First-principles data

SevenNet-0 (machine-learned potential) predicts that monoclinic In3Ag5 (Pm, #6) has a minimum optical phonon frequency ω_min at the Γ point (imaginary modes negative) of 34.54 cm⁻¹.

DFT (PBE) gives wurtzite CdSe (-2.4% biaxial strain in the (0001) plane) a minimum optical phonon frequency ω_min at the Γ point (imaginary modes negative) of 29.62 cm⁻¹.

SevenNet-0 (machine-learned potential) predicts that Zn2SeTe (P3m1) has a minimum optical phonon frequency ω_min at the Γ point (imaginary modes negative) of 44.05 cm⁻¹.

r²SCAN+D3(BJ) predicts that rhombohedral ordered GaTe0.5Se0.5 (R3m, #160) (-2.4% biaxial strain in the (0001) plane) has a minimum optical phonon frequency ω_min at the Γ point (imaginary modes negative) of 52.89 cm⁻¹.

SevenNet-l3i5 (machine-learned potential) predicts that hexagonal Au2AgGa (P-6m2, #187) (remark: doubtful: it relaxed to a cell whose proportions differ from the given one's by over 8%) has a minimum optical phonon frequency ω_min at the Γ point (imaginary modes negative) of 44.77 cm⁻¹.

CHGNet 0.3.0 (machine-learned potential) gives half-Heusler MgNiBi (at 1 GPa) a minimum optical phonon frequency ω_min at the Γ point (imaginary modes negative) of 91.42 cm⁻¹.

PBEsol+D3 predicts that trigonal Te (+1.5% biaxial strain in the (0001) plane) has a minimum optical phonon frequency ω_min at the Γ point (imaginary modes negative) of 65.86 cm⁻¹.

DFT (PBEsol) gives cubic perovskite RbZnF3 a minimum optical phonon frequency ω_min at the Γ point (imaginary modes negative) of 116.8 cm⁻¹, an average ε_∞ of 2.545, a directionally averaged long-wavelength refractive index of 1.595 and an extraordinary minus ordinary refractive index of 0.000. As measured, it has a refractive index of 1.508 (powder, at 589 nm, grain immersion).

GFN1-xTB (tight binding) predicts that orthorhombic ordered Si0.5Ge0.5 (Amm2, #38) has a minimum optical phonon frequency ω_min at the Γ point (imaginary modes negative) of 58.92 cm⁻¹.

r2SCAN meta-GGA gives rhombohedral ZrSn3S8 (R-3m, #166) (+0.75% biaxial strain in the (0001) plane) a minimum optical phonon frequency ω_min at the Γ point (imaginary modes negative) of 25.80 cm⁻¹.

DFT (PBEsol) predicts that PbFCl-type BaFBr (-1.2% uniaxial strain along [110]) has a minimum optical phonon frequency ω_min at the Γ point (imaginary modes negative) of 72.88 cm⁻¹, an average ε_∞ of 3.384 and a directionally averaged long-wavelength refractive index of 1.840. In the lab, unstrained BaFBr (P4/nmm) shows a refractive index of 1.724 (powder, at 589 nm, along c, grain immersion in white light).

PET-OMat-S (machine-learned potential) gives hexagonal Ca3Ag3P2As (P-6, #174) a minimum optical phonon frequency ω_min at the Γ point (imaginary modes negative) of 67.13 cm⁻¹.

PET-OMat-S (machine-learned potential) gives tetragonal LiAgCl2 (P4/mmm, #123) a minimum optical phonon frequency ω_min at the Γ point (imaginary modes negative) of -81.27 cm⁻¹.

DFT (PBEsol) predicts that hexagonal HfSiO4 (P-6m2, #187) (+2% biaxial strain in the (10-10) plane) has a minimum optical phonon frequency ω_min at the Γ point (imaginary modes negative) of 27.93 cm⁻¹, an average ε_∞ of 2.267 and a directionally averaged long-wavelength refractive index of 1.506. As measured, unstrained HfSiO4 (phase not stated) has an electronic permittivity of 3.8.

DFT (PBEsol) predicts that hexagonal Na2MgSn (P63/mmc, #194) (-1.5% biaxial strain in the (0001) plane) has a minimum optical phonon frequency ω_min at the Γ point (imaginary modes negative) of 46.89 cm⁻¹.

MACE-MPA-0 (machine-learned potential) predicts that RhIrO4 (Cmmm) has a minimum optical phonon frequency ω_min at the Γ point (imaginary modes negative) of 114.9 cm⁻¹.

SevenNet-0 (machine-learned potential) predicts that triclinic Sn3Si2GeS12 (P1, #1) has a minimum optical phonon frequency ω_min at the Γ point (imaginary modes negative) of 40.61 cm⁻¹.

PET-OMAD-S (machine-learned potential) gives cuprite (Cu2O) (+1.2% biaxial strain in the (111) plane) a minimum optical phonon frequency ω_min at the Γ point (imaginary modes negative) of 25.07 cm⁻¹.

SevenNet-l3i5 (machine-learned potential) gives tetragonal Cu2NF (P-4m2, #115) a minimum optical phonon frequency ω_min at the Γ point (imaginary modes negative) of -70.70 cm⁻¹.

DFT (PBE) predicts that orthorhombic In2BP2As (Imm2, #44) has a minimum optical phonon frequency ω_min at the Γ point (imaginary modes negative) of 66.15 cm⁻¹.

DFT (PBEsol) gives tetragonal In5GaAs6 (P-4m2, #115) (at 1.5 GPa) a minimum optical phonon frequency ω_min at the Γ point (imaginary modes negative) of 39.90 cm⁻¹.

DFT (PBE) predicts that orthorhombic CaMgF4 (Cmmm, #65) (+1.2% uniaxial strain along [100]) has a minimum optical phonon frequency ω_min at the Γ point (imaginary modes negative) of 72.24 cm⁻¹, an average ε_∞ of 2.042 and a directionally averaged long-wavelength refractive index of 1.429.

PBE+D3(BJ) gives trigonal CaMg2Bi2 (P-3m1, #164) (-0.5% biaxial strain in the (0001) plane) a minimum optical phonon frequency ω_min at the Γ point (imaginary modes negative) of 62.05 cm⁻¹.

DFT (PBE) gives cubic ZnTe (-2% biaxial strain in the (110) plane) a minimum optical phonon frequency ω_min at the Γ point (imaginary modes negative) of 172.4 cm⁻¹.

MACE-MPA-0+D3(BJ) (machine-learned potential) predicts that monoclinic ordered Mg0.2Zn0.8O (C2/m, #12) has a minimum optical phonon frequency ω_min at the Γ point (imaginary modes negative) of 122.3 cm⁻¹.

DFT (PBE) predicts that tetragonal Cd2AsH (P4/mmm, #123) has a minimum optical phonon frequency ω_min at the Γ point (imaginary modes negative) of -57.99 cm⁻¹.

PBE+D3(BJ) gives trigonal ordered AlSe0.75S0.25 (P3m1, #156) a minimum optical phonon frequency ω_min at the Γ point (imaginary modes negative) of 22.18 cm⁻¹, an average ε_∞ of 6.611, a directionally averaged long-wavelength refractive index of 2.571 and an extraordinary minus ordinary refractive index of -0.316.

DFT (PBE) gives Ni4N (Pm-3m) a minimum optical phonon frequency ω_min at the Γ point (imaginary modes negative) of 125.8 cm⁻¹.

DFT (PBE) gives KAuSeO6 (P312) a minimum optical phonon frequency ω_min at the Γ point (imaginary modes negative) of 96.39 cm⁻¹, an average ε_∞ of 5.106 and a directionally averaged long-wavelength refractive index of 2.260.

SevenNet-0 (machine-learned potential) predicts that monoclinic ordered ZrS1.25Se0.75 (Cm, #8) has a minimum optical phonon frequency ω_min at the Γ point (imaginary modes negative) of 49.68 cm⁻¹.

PET-OMAD-S (machine-learned potential) predicts that NbP (I41md) (+0.8% biaxial strain in the (001) plane) has a minimum optical phonon frequency ω_min at the Γ point (imaginary modes negative) of 168.9 cm⁻¹.

MEAM (force field) predicts that MnNi2 (I4/mmm) (remark: not the ground state) has a minimum optical phonon frequency ω_min at the Γ point (imaginary modes negative) of 173.8 cm⁻¹.